Computed values

jadarite (B3HLiNaO8Si) by r2SCANh => effective isotropic shear modulus μ 38.3 GPa, orientation-averaged Young's modulus 94.4 GPa, Poisson's ratio (polycrystalline average) 0.231, elastic stiffness c11 127 GPa, elastic stiffness c12 28.0 GPa, elastic stiffness c13 10.9 GPa
EuGe3Ir (No. 107) by AM05 => spin moment per Eu atom 6.65 μ_B
C15 YIr2 (Fd-3m) by BLYP => volume 19 Å3/atom; vs experiment: volume 17.58 Å³/atom (diffraction)
La3Si2 (P4/mbm) by HSE06+D3 => ΔEf -0.8 eV atom⁻¹
AuCl3 (No. 14) by r2SCANh => calculated minimum direct energy gap 2.38 eV
half-Heusler DyNiSb by PBE => a 6.354 Å; vs experiment: a = 6.298 Å (powder)
Bi4Ce3Pd3 (No. 220) by RPBE => spin moment per Ce atom 0.54 μ_B
AgTi2 (No. 139) by r2SCAN0 => a 2.938 Å, lattice parameter c 11.766 Å; vs experiment: a = 2.95 Å (MoSi2 type (C11b))
K2O4W (No. 12) by AM05 => calculated minimum direct energy gap 4.85 eV
monoclinic CLi2O3 by HSE06 => calculated minimum direct energy gap 7.43 eV; vs experiment: optical gap 7.5 eV (roughly, between 7.1 and 7.6 eV by the onset's assumed shape, at 295 K, by reflection electron energy loss spectroscopy)
Al2Li3 (No. 166) by B3LYP => volume 16 Å3/atom
zinc blende TeZn by AM05 (remark: without LO-TO splitting) => highest optical phonon frequency at Γ 177 cm-1; vs experiment: highest zone-centre phonon 177 cm⁻¹ (zinc blende, single crystal, 300 K, off-resonance Raman)
GdIn3 (No. 221) by PBEsol => a 4.581 Å; vs experiment: a = 4.607 Å (single crystal, 295 K, X-ray diffraction)
spinel-type C4CdK2N4 by BLYP => ΔEf -0.2 eV atom⁻¹
β-CdP2 (P43212) by HSEsol => volume 23 Å3/atom; vs experiment: volume 23.04 Å³/atom (diffraction)
zinc blende HgTe by r2SCAN+rVV10 => volume 35 Å3/atom; vs experiment: volume 34.01 Å³/atom (diffraction)
Ga4S7Sn (No. 7) by MS2 => a 7.304 Å, b-axis length 6.423 Å, lattice parameter c 12.510 Å, ∠(a, c) 106.08 degrees; vs experiment: a = 7.269, b = 6.361, c = 12.408 Å (293 K, X-ray diffraction, on the paper's own axes)
BiCuOSe (No. 129), using the r²SCAN-relaxed structure by GLLB-SC => calculated band gap Eg 1.5 eV; vs experiment: band gap 0.82 eV (powder, infrared diffuse reflectance)
rock salt MnO (No. 225) by SCAN => a 4.408 Å; vs experiment: a = 4.43 Å (cubic)
wurtzite-derived N3PZn2 by optB88-vdW => volume 11 Å3/atom
layered CoLiO2 (No. 166) by B3LYP => elastic stiffness c33 242 GPa, elastic stiffness c44 51.9 GPa, elastic stiffness c66 149 GPa
B1 SmTe, explicit 4f valence electrons by PBEsol => elastic stiffness c33 120 GPa, elastic stiffness c44 14.4 GPa, elastic stiffness c66 14.4 GPa
C (Fd-3m) by r2SCAN+D3 => maximum phonon frequency at Γ with the non-analytical term correction 1332 cm-1; vs experiment: zone-centre LO phonon 39.9 THz (diamond, 300 K, TO and LO degenerate at zone centre, Raman spectroscopy)
BaO9Ti4 (No. 59) by r2SCAN+D3 (remark: of the electrons alone, at long wavelengths) => refractive index 2.28, optical anisotropy Δn 0.0747; vs experiment: refractive index 2.41 (orthorhombic, at 589 nm, middle principal value)
Mg7Si4O14(OH)2 (C2) by HSE06+D3 => a 10.101 Å, b-axis length 11.498 Å, lattice parameter c 5.621 Å, ∠(a, c) 126.45 degrees
GdAgGe (P-62m) by PBEsol => longitudinal sound velocity 4.20 km/s, speed of sound (shear) 2.40 km/s, Debye temperature TD 289 K
BH4Na (No. 137) by PBE+D3 (remark: in the model cell's axes, which needn't be the real crystal's) => elastic stiffness c11 46.7 GPa, elastic stiffness c12 9.7 GPa, elastic stiffness c13 11.7 GPa, elastic stiffness c33 50.9 GPa, elastic stiffness c44 9.9 GPa, elastic stiffness c66 11.1 GPa
Nd2Zr2O7 (Fd-3m) by r²SCAN => volume 14 Å3/atom; vs experiment: volume 13.86 Å³/atom (diffraction)
Al2Be3O18Si6 (No. 192), using the r²SCAN-relaxed structure by HSE06 (remark: on the structure from r²SCAN, of the electrons alone, at long wavelengths) => refractive index 1.55, optical anisotropy Δn 0.00266; vs experiment: refractive index 1.598 (beryl, at 589 nm), size of the birefringence 0.006 (beryl, aquamarine and emerald)
NaBaP3O9 (P212121) by r2SCAN+D4 => ΔEf -2.7 eV atom⁻¹
Ag (No. 225) by r2SCANh => a 4.109 Å; vs experiment: a = 4.08 Å (cubic, 300 K)
zinc blende AlP (No. 216) by r2SCAN+rVV10 => effective isotropic shear modulus μ 51.1 GPa, orientation-averaged Young's modulus 129 GPa, Poisson's ratio (polycrystalline average) 0.265, elastic stiffness c11 138 GPa, elastic stiffness c12 68.8 GPa, elastic stiffness c13 68.8 GPa